First-principles data

1. hexagonal Mo4ZnSiC2 (space group P-6m2): DFT-PBEsol (remark: without LO-TO splitting) top optical phonon 625 cm-1
2. hexagonal titanium monoaluminide (space group P-6m2): DFT-PBEsol (remark: without LO-TO splitting) top optical phonon 345 cm-1
3. trigonal ZrSn2Se4Te2 (space group P3m1), +1.5% (0001) biaxial strain: r2SCAN+D3(BJ) (remark: without LO-TO splitting) top optical phonon 240 cm-1
4. orthorhombic Rh2CuNi3 (space group Cmmm): PET-OMat-S (machine-learned potential) (remark: without LO-TO splitting) top optical phonon 276 cm-1
5. monoclinic MoTiSiGe3 (space group C2): PET-MAD-S 1.6 (machine-learned potential) (remark: without LO-TO splitting) top optical phonon 337 cm-1
6. monoclinic YScGe2O7 (space group C2), -1.6% (001) biaxial strain: hybrid DFT (HSE06) (remark: without LO-TO splitting) top optical phonon 955 cm-1
7. tetragonal Ta3In (space group P4/mmm): PET-OMAD-S (machine-learned potential) (remark: without LO-TO splitting) top optical phonon 187 cm-1
8. WTiSe3Te (space group P3m1), -4.5% biaxial strain in the (0001) plane, other dimensions held: rVV10 (remark: without LO-TO splitting) top optical phonon 335 cm-1
9. rhombohedral MgSc2O (space group R3m): MACE-MPA-0 (machine-learned potential) (remark: without LO-TO splitting) top optical phonon 364 cm-1
10. rhombohedral Cd2Zn2S3Se (space group R3m): DFT-PBEsol (remark: without LO-TO splitting) top optical phonon 326 cm-1
11. trigonal NaPtO6I (space group P312): DFT-PBEsol (remark: without LO-TO splitting) top optical phonon 651 cm-1
12. monoclinic bismuth selenide bromide (space group P21/m): HSE06+D3 (remark: without LO-TO splitting) top optical phonon 186 cm-1; vs expt.: BiSeBr (Pnma): highest zone-centre phonon = 180 cm⁻¹ (film, Raman)
13. orthorhombic Ti2MoSi6 (space group C222): PET-OMAD-S (machine-learned potential) (remark: without LO-TO splitting) top optical phonon 392 cm-1
14. monoclinic In2TiCl6 (space group C2/m): optB88-vdW (remark: without LO-TO splitting) top optical phonon 329 cm-1
15. rhombohedral Be2Zn3S2Se3 (space group R3m): PET-OMat-S (machine-learned potential) (remark: without LO-TO splitting) top optical phonon 586 cm-1
16. orthorhombic Cs2HgBr (space group Cmcm): DFT (r2SCAN) (remark: without LO-TO splitting) top optical phonon 80 cm-1